Simulation summary

* Ti3InN (Pm-3m), +1.2% biaxial strain in the (111) plane: DFT-r2SCAN lattice parameter a 4.200 angstrom, theoretical density 6.110 g/cm³, ⟨dNN⟩ 2.268 angstrom, d_min(Ti–first shell) 2.100 angstrom, longest Ti–neighbour distance in the first coordination sphere 2.100 angstrom, strain along the (111) plane normal -1.566 %; vs measured: unstrained Ti3InN (cubic, Pm-3m): density 6.15 g/cm³ (X-ray density); unstrained Ti3InN (perovskite, Pm-3m): a = 4.19 Å
* Sr₂Ti₂Sb₂OF₂ (I4/mmm): DFT-r2SCAN lattice parameter a 4.099 angstrom, lattice parameter c 21.07 angstrom, theoretical density 5.335 g/cm³, ⟨dNN⟩ 2.424 angstrom, d_min(Sr–first shell) 2.480 angstrom, longest Sr–neighbour distance in the first coordination sphere 2.480 angstrom; vs measured: a = 4.109 Å
* Pd₂Zn₃ (P3̄m1): DFT-r2SCAN lattice parameter a 4.224 angstrom, lattice parameter c 5.149 angstrom, theoretical density 8.537 g/cm³, ⟨dNN⟩ 2.533 angstrom, d_min(Zn–first shell) 2.523 angstrom, longest Zn–neighbour distance in the first coordination sphere 3.040 angstrom
* Sc3CoPt2 (P4/mmm): DFT-PBEsol lattice parameter a 3.223 angstrom, lattice parameter c 9.519 angstrom, theoretical density 9.808 g/cm³, ⟨dNN⟩ 2.762 angstrom, d_min(Co–first shell) 2.726 angstrom, longest Co–neighbour distance in the first coordination sphere 2.726 angstrom
* In₄Ga₂Te₃Se₃ (P3m1): HSE06+D3 lattice parameter a 4.093 angstrom, lattice parameter c 25.96 angstrom, theoretical density 5.373 g/cm³, ⟨dNN⟩ 2.658 angstrom, d_min(In–first shell) 2.613 angstrom, longest In–neighbour distance in the first coordination sphere 2.792 angstrom
* TiMo5Ge2 (P-4m2), at 8 GPa: DFT-r2SCAN lattice parameter a 4.911 angstrom, lattice parameter c 4.841 angstrom, theoretical density 9.568 g/cm³, ⟨dNN⟩ 2.504 angstrom, d_min(Mo–first shell) 2.421 angstrom, longest Mo–neighbour distance in the first coordination sphere 3.008 angstrom
* VSSe (Cm), spins ferromagnetic: r2SCAN+D3(BJ) lattice parameter a 12.52 angstrom, b 3.248 angstrom, lattice parameter c 9.691 angstrom, theoretical density 4.762 g/cm³, ⟨dNN⟩ 2.392 angstrom, angle β between the conventional lattice vectors a and c 120.7 °
* C₈H₈O₂S₂ (P1̄): HSE06+D3 lattice parameter a 4.004 angstrom, b 5.650 angstrom, lattice parameter c 9.524 angstrom, theoretical density 1.569 g/cm³, ⟨dNN⟩ 1.204 angstrom; vs measured: a = 4.032, b = 5.717, c = 9.626 Å (single crystal, 293 K, single-crystal X-ray diffraction, on the paper's own axes)